{"formula": "strontium calcium selenide (SrCa₂Se₃)", "sg": "P-3m1", "xc": "r²SCAN", "calculated smallest direct gap [eV]": 3.351}
{"formula": "ordered PbS₀.₇₅Se₀.₂₅", "sg": "P4/mmm", "xc": "r²SCANh", "calculated smallest direct gap [eV]": 0.945}
{"formula": "C2 Hg1 N2 S2", "sg": "C2/m", "case": "at a pressure of 1.5 GPa", "xc": "DD-RSH-CAM", "calculated smallest direct gap [eV]": 4.595}
{"formula": "C1 Ga1 N1 Zr1", "sg": "R3m", "xc": "HSE", "calculated smallest direct gap [eV]": 2.761}
{"formula": "As₂Se₃ (diarsenic triselenide)", "sg": "C2/m", "case": "under uniaxial strain of +3% in the [100] direction", "xc": "HSE06+D3(BJ)", "calculated smallest direct gap [eV]": 1.107, "energy relative to the unstrained cell [meV/atom]": 2.779, "uniaxial stress, positive in tension [GPa]": 1.199, "measured": "unstrained As2Se3 (phase not stated): smallest direct gap 2.2 eV (single crystal, optical absorption and photoconduction)"}
{"formula": "ordered Na₀.₈K₀.₂I", "sg": "Immm", "xc": "r²SCAN", "calculated smallest direct gap [eV]": 4.347}
{"formula": "ordered In₀.₂Ga₀.₂Al₀.₆N", "sg": "R3m", "case": "-1.5% (0001) biaxial strain", "xc": "TASK", "calculated smallest direct gap [eV]": 2.124}
{"formula": "lithium silver fluoride (LiAg₄F₅)", "sg": "I4/m", "xc": "HSE", "remark": "doubtful: this method may have relaxed the cell to another structure than the given one", "calculated smallest direct gap [eV]": 2.273}
{"formula": "lead zinc tin telluride (Pb₃ZnSnTe₅)", "sg": "R3m", "case": "lattice fixed to that of Pb₃CdSnTe₅", "xc": "HSE", "calculated smallest direct gap [eV]": 0.740}
{"formula": "CsYHgBr6", "sg": "P312", "xc": "HISS", "calculated smallest direct gap [eV]": 3.828}
{"formula": "ordered Hg₀.₂Zn₀.₈Te", "sg": "I-4m2", "case": "applied [100]–[001] shear of +3.6%", "xc": "HSE", "calculated smallest direct gap [eV]": 1.475, "energy relative to the unstrained cell [meV/atom]": 3.608, "shear stress [GPa]": 1.062}
{"formula": "Cd1 Cu2 Ge1 S2 Se2", "sg": "Fmm2", "xc": "HISS", "calculated smallest direct gap [eV]": 1.838}
{"formula": "MgTe (magnesium telluride)", "sg": "F-43m", "case": "ε = +2.4% along [001], all other strain components zero", "xc": "DSH", "calculated smallest direct gap [eV]": 3.567, "measured": "unstrained MgTe (F-43m): band gap 3.5 eV (quoted in the Experimental column of Table 1)"}
{"formula": "BaSO₄ (barium sulphate)", "sg": "I4₁/amd", "xc": "HSE", "calculated smallest direct gap [eV]": 7.351}
{"formula": "delafossite LaCuO₂", "sg": "R-3m", "case": "under uniaxial strain of +3% in the [11-20] direction", "xc": "WC", "calculated smallest direct gap [eV]": 2.341}
{"formula": "dehydroxylated pyrophyllite (Al₂Si₄O₁₁)", "sg": "P-1", "case": "+0.75% (001) biaxial strain", "xc": "DD-PBE0", "calculated smallest direct gap [eV]": 8.649}
{"formula": "Si2Br", "sg": "R-3m", "case": "on the lattice of Si2Cl", "xc": "DD-r²SCANH", "calculated smallest direct gap [eV]": 2.497}
{"formula": "Al1 As6 In6 Sb1", "sg": "R3m", "case": "at a pressure of 2 GPa", "xc": "HISS+SOC", "calculated smallest direct gap [eV]": 0.196}
{"formula": "LiTiRhPb intermetallic", "sg": "F-43m", "case": "at a pressure of 5 GPa", "xc": "r²SCAN+rVV10", "calculated smallest direct gap [eV]": 1.602}
{"formula": "cesium potassium gold phosphide (CsKAuP)", "sg": "P2₁/m", "case": "at a pressure of 4 GPa", "xc": "DFT-LDA", "calculated smallest direct gap [eV]": 0.660}
{"formula": "LaGeN2F", "sg": "Cmcm", "case": "-0.8% uniaxial strain along [100]", "xc": "DD-RSH-CAM", "calculated smallest direct gap [eV]": 3.354}
{"formula": "hexagonal perovskite barium nickel trioxide", "case": "+0.75% (10-10) biaxial strain", "xc": "HSE12s", "calculated smallest direct gap [eV]": 3.505}
{"formula": "HgZnTe2", "sg": "P-4m2", "case": "+1.5% biaxial strain in the (001) plane", "xc": "evGW@r²SCAN", "calculated smallest direct gap [eV]": 0.953}
{"formula": "ordered Cd₀.₆Mg₀.₄S", "sg": "I-4m2", "xc": "HSE03+SOC", "calculated smallest direct gap [eV]": 2.656}
{"formula": "Mg1 S2 Se1 Zn2", "sg": "Imm2", "xc": "M11", "calculated smallest direct gap [eV]": 8.032}
{"formula": "Be1 C1 N2", "sg": "I-4m2", "case": "at a pressure of 2.5 GPa", "xc": "PBE0-1/3", "calculated smallest direct gap [eV]": 6.969}
{"formula": "As2 B1 Ga1", "sg": "R3m", "xc": "r²SCAN", "calculated smallest direct gap [eV]": 0.602}
{"formula": "Li₃Sb (trilithium antimonide)", "sg": "Pm-3n", "xc": "GGA-PBEsol", "calculated smallest direct gap [eV]": 0.418, "measured": "Li3Sb (Fm-3m): smallest direct gap 3.1 eV (film, optical)"}
{"formula": "Li1 Sc1 Se1 Te1", "sg": "P3m1", "xc": "GGA-PBEsol", "calculated smallest direct gap [eV]": 1.336}
{"formula": "Al7 As5 Sb2", "sg": "R3m", "xc": "HSE", "calculated smallest direct gap [eV]": 1.463}
{"formula": "MgSiF₆ (magnesium fluosilicate)", "sg": "Fm-3m", "xc": "DD-r²SCANH", "calculated smallest direct gap [eV]": 14.70}
{"formula": "stannite CuZn₂InS₄", "xc": "AM05", "calculated smallest direct gap [eV]": 0.864}